Simulation summary

HfZrC$_{2}$ in I4$_{1}$/amd by DFT (LDA) → mean density of states in a window of roughly ±0.2 eV centred on E$_{F}$ 0.138 states/eV per atom
TiNbCAs in P4/mmm by DFT-PBEsol → compression modulus 194 GPa
galena (PbS) in Fm-3m, at 3 GPa by PET-OMAD-S (machine-learned potential) (remark: without LO-TO splitting) → ω$_{max}$(Γ) 104 cm-1 [observed: PbS (Fm-3m) at ambient pressure: highest zone-centre phonon 65.04 cm⁻¹ (300 K, zone-centre TO phonon)]
In$_{3}$N$_{2}$As in P3m1 by DFT-PBEsol → cell length a 3.715 Å, cell length c 9.570 Å, theoretical density 6.494 g/cm3, nearest-neighbor distance averaged over all atoms 2.234 Å
anti-CdCl2-type Cs2O in R-3m by DFT-PBEsol → elastic stiffness constant C$_{13}$ 2.21 GPa, elastic stiffness constant C$_{33}$ 5.13 GPa, elastic stiffness constant C$_{44}$ 1.04 GPa, Poisson's ratio ν$_{H}$ in the Hill approximation 0.280
Li in Im-3m, -0.8% biaxial strain in the (001) plane by rev-vdW-DF2 → ρ$_{0λ}$ within the basal plane 9.482 10⁻¹⁶ Ω m², ρλ along the c-axis 9.477 10⁻¹⁶ Ω m², strain-induced change in total energy -0.098 meV per atom, avg. in-plane stress (+ = tension) 0.047 GPa
RbYS$_{2}$ in R-3m, -3% (0001) biaxial strain by DFT-PBEsol → cell length a 3.896 Å, cell length c 23.08 Å, theoretical density 3.915 g/cm3, nearest-neighbor distance averaged over all atoms 2.844 Å, minimum first-shell coordination distance d$_{min}$ of S 2.712 Å, maximum first-shell bond length around sulfur 2.712 Å [observed: unstrained RbYS2 (R-3m): a = 4.044, c = 22.827 Å (302 K, diffraction)]
rock-salt zirconium mononitride in Fm-3m, -3% (001) biaxial strain by CHGNet 0.3.0 (machine-learned potential) → strain-induced change in total energy 20.58 meV per atom, avg. in-plane stress (+ = tension) -10.55 GPa